With LDA, we obtain for Al2PAs in P-4m2 (P-4m2 order with 22% unlike pairs) a computed electronic band gap of 1.27 eV.
With TASK, we obtain for WS$_2$ in P6$_3$/mmc, hexagonal (using the WSe$_2$ cell parameters) a computed electronic band gap of 0.65 eV. Experimentally, WS2 (P63/mmc) has a smallest direct gap of 1.97 eV (roughly, as the A exciton's energy, at an unstated temperature, by spectroscopic ellipsometry, on exfoliated multilayer flakes).